DFT results

inverse spinel triiron tetraoxide; r2SCAN0; magnetic moment: 0.6 μ_B/atom; vs experiment: saturation moment per atom 0.586 μB (approximate)
Cs₂KMnF₆ (cesium potassium manganese fluoride) (space group #225); r2SCAN; unit-cell parameter a: 9.029 Å; vs experiment: a = 9.067 Å (single crystal, single-crystal X-ray diffraction)
Cs₂CdGe₃Se₈ (space group #19); BEEF-vdW; volume per atom: 36 A^3/atom; vs experiment: volume 31.10 Å³/atom (293 K, diffraction)
scheelite-type BaMoO4 (space group I41/a); r2SCANh; elastic stiffness coefficient c33: 87.5 GPa; elastic stiffness coefficient c44: 29.2 GPa; elastic stiffness coefficient c66: 34.8 GPa
Pb2VO2(SeO3)2Cl (space group P21), on the r2SCAN structure; CAM-B3LYP; theoretical band gap: 5.4 eV; vs experiment: Pb2VO2(SeO3)2Cl (monoclinic): band gap 2.41 eV
B2 NiAl (space group Pm-3m); OFR2; unit-cell parameter a: 2.859 Å; vs experiment: a = 2.88 Å (B2, kappa-iii precipitate in cast nickel-aluminium bronze)
tetragonal palladium monosulfide; rev-vdW-DF2; unit-cell parameter a: 6.473 Å; length of lattice vector c: 6.644 Å; vs experiment: a = 6.443, c = 6.623 Å (tetragonal)
orthorhombic ZnSiN2 (space group Pna21); r2SCAN; theoretical lowest direct bandgap: 4.16 eV